Compound, Symmetry, System, Method, Remark, Result, experiment
orthorhombic Sr2CdO3, Imm2, -, DSH, -, calculated min. direct gap 4.419 eV, -
orthorhombic InGa2AlAs4, Pmm2, "(100) biaxial strain, ε = +2.4%", HSE, without LO-TO splitting, highest Γ-point phonon frequency 364 cm^-1, -
CsNaO2Cl, Cm, -, LAK, doubtful: it includes the strain energy of another functional's geometry, E_f -1.3 eV atom⁻¹, -
hexagonal Sc3GaC, P6_3/mmc, -, LDA, -, density of states within about 0.2 eV of the Fermi energy 0.300 states/eV per atom, -
hexagonal Ti4CuGaC2, P-6m2, -, HSE12, -, density of states within about 0.2 eV of the Fermi energy 0.493 states/eV per atom, -
AgZnPO4, I-4, -1.6% biaxial strain in the (001) plane, HSE, -, calculated min. direct gap 4.359 eV; energy difference ΔE with respect to the unstrained lattice 1.446 meV per atom; mean in-plane normal stress in the tension-positive convention -0.995 GPa, -
orthorhombic Ta3Nb3Cd3Ag, Amm2, -, HSE, -, E_f 0.1 eV atom⁻¹, -
orthorhombic MoRu, Pmmn, -, optB88-vdW, -, density of states within about 0.4 eV of the Fermi energy 1.004 states/eV per atom, -
tetragonal YLuH4, P4/mmm, superlattice with a 1 + 1 repeat, HSE, -, K_0 90 GPa, -
tetragonal TiAgZnGa, P4mm, -, optB86b-vdW, -, calculated energy band gap 0.0 eV, -
orthorhombic ruthenium monoaluminide, Cmme, -, PET-OMAD-S (machine-learned potential), -, cell volume per atom 14 Å^3/atom, RuAl (Pm-3m): volume 13.39 Å³/atom (diffraction)
tetragonal MgCd2HgTe4, P-42m, under 3 GPa, GGA-PBEsol, -, cell volume per atom 32 Å^3/atom, -
CuIn3P2Se2, P-4m2, -, r²SCAN, -, E_f -0.5 eV atom⁻¹, -
monoclinic ZrPt2S2Se4, C2/m, -, rVV10, -, E_f -0.7 eV atom⁻¹, -
monoclinic Rb2KInBr4, P2/m, "[001] axis strained by +2%, remaining dimensions unchanged", GGA-PBEsol, -, calculated energy band gap 3.0 eV, -
tetragonal In2Al2PSb3, P-4m2, -, HSE, -, K_0 55 GPa, -
rhombohedral Ge2MnSe4, R-3m, under 1 GPa, r2SCAN+rVV10, -, maximum site-projected spin moment 3.924 μ_B, -
tetragonal Nb3WMo4, P4/mmm, -, GGA-PBEsol, -, elastic stiffness constant C33 424.4 GPa; elastic stiffness constant C44 76.03 GPa; Poisson's ratio (Hill) 0.326; longitudinal wave velocity of the polycrystalline aggregate 5.883 km s⁻¹; aggregate shear-wave velocity V_S 2.988 km s⁻¹; θ_D^el 394.9 K, -
Ta3Mo5, P4mm, -, HSEsol+SOC, -, density of states within about 0.2 eV of the Fermi energy 0.423 states/eV per atom, -
GeSnSSe, Cm, -, GGA-PBEsol, doubtful, static dielectric constant 54, -
monoclinic Ta2CuPdAl2, C2/m, -, r2SCAN+rVV10, -, calculated energy band gap 0.0 eV, -
trigonal In2Al4P3As3, P3m1, "(0001) biaxial strain, ε = -2%", PET-OMAD-S (machine-learned potential), -, cell volume per atom 23 Å^3/atom, -
tetragonal BaMgIn3, I-4m2, "(001) biaxial strain, ε = +0.5%", HSE, -, calculated energy band gap 0.0 eV, -
monoclinic InGa3Sb4Se4, Cm, -, HSE06+D3(BJ), -, calculated energy band gap 1.3 eV, -
monoclinic ordered PbGe0.25Sn0.75, P2, -, PET-OMat-S (machine-learned potential), without LO-TO splitting, highest Γ-point phonon frequency 178 cm^-1, -
trigonal Ba3FeBi2O9, P-3m1, under 6 GPa, HSE, -, density of states within about 0.4 eV of the Fermi energy 0.058 states/eV per atom; spin polarisation in the vicinity of the Fermi level -38.12 %; maximum site-projected spin moment 4.084 μ_B, -
monoclinic MgWSe4, C2/c, -, rVV10, -, cell volume per atom 26 Å^3/atom, -
LiSc2NbO6, R3, +1.5% biaxial strain in the (0001) plane, LDA, -, cell volume per atom 11 Å^3/atom, -
rhombohedral Sr4N2HCl, R-3m, -, r2SCAN+D3(BJ)-ATM, without LO-TO splitting, highest Γ-point phonon frequency 794 cm^-1, -
Rb3K3Te2SSe3, R3, -, LDA, -, CBM effective mass 0.27 mₑ, -
hexagonal PtGa, P6_3/mmc, -, OFR2, doubtful, average Fermi velocity 10.25 10⁵ m/s, -
orthorhombic Ba2Al6BiSb, Amm2, -, GGA-PBEsol, -, K_0 46 GPa, -